formula & space group & system & theory & result & experimental value \\
\hline
Cr$_{6}$C$_{5}$ & C2/m, monoclinic & - & HISS+SOC & density of electronic states g(E) within roughly 0.4 eV on either side of the Fermi level 0.322 states/eV per atom & - \\
Bi3RuSc2O9 & P-3m1 & - & PBEsol & density of electronic states g(E) within roughly 0.4 eV on either side of the Fermi level 0.337 states/eV per atom; spin polarization near the Fermi level -41.23 %; largest local spin magnetic moment μ$_{spin}$ 0.770 Bohr magnetons & - \\
Ge4SSe6Te & P3m1 & on the lattice of Pt4SSe6Te & LDA & density of electronic states g(E) within roughly 0.4 eV on either side of the Fermi level 0.469 states/eV per atom & - \\
C$_{4}$H$_{6}$Se$_{4}$ & P2$_{1}$/c, monoclinic & - & mTASK & density of electronic states g(E) within roughly 0.4 eV on either side of the Fermi level 0.141 states/eV per atom & - \\
HgSn$_{3}$Pb$_{2}$Te$_{6}$ & C2/m, monoclinic & uniaxial strain ε = -1.6% along [010] & r²SCAN & density of electronic states g(E) within roughly 0.4 eV on either side of the Fermi level 0.287 states/eV per atom; uniaxial tensile stress (negative in compression) -0.771 GPa & - \\
θ-manganese mononitride & I4/mmm, tetragonal & - & HSE06 & density of electronic states g(E) within roughly 0.4 eV on either side of the Fermi level 0.181 states/eV per atom; largest local spin magnetic moment μ$_{spin}$ 3.862 Bohr magnetons & MnN (theta-MnN, tetragonally distorted NaCl type, I4/mmm): ordered moment 3.3 μB (for Mn, 300 K, neutron powder diffraction) \\
CuCoRuTi$_{3}$ & I4/mmm, tetragonal & (001)-plane biaxial strain: -0.75% & PBEsol & density of electronic states g(E) within roughly 0.4 eV on either side of the Fermi level 0.936 states/eV per atom; spin polarization near the Fermi level 8.80 %; largest local spin magnetic moment μ$_{spin}$ 0.501 Bohr magnetons; strain energy per atom 1.085 meV/atom; direction-averaged in-plane stress σ$_{ip}$ (positive for tension) -1.595 GPa & - \\
Pd$_{12}$Re & Im$\bar{3}$, cubic & - & PBEsol & density of electronic states g(E) within roughly 0.4 eV on either side of the Fermi level 1.195 states/eV per atom; VRH shear modulus G 59.48 GPa; aggregate Young's modulus Y (VRH) 161.9 GPa; C$_{11}$ 285.8 GPa; C$_{12}$ 148.8 GPa; C$_{44}$ 54.14 GPa & - \\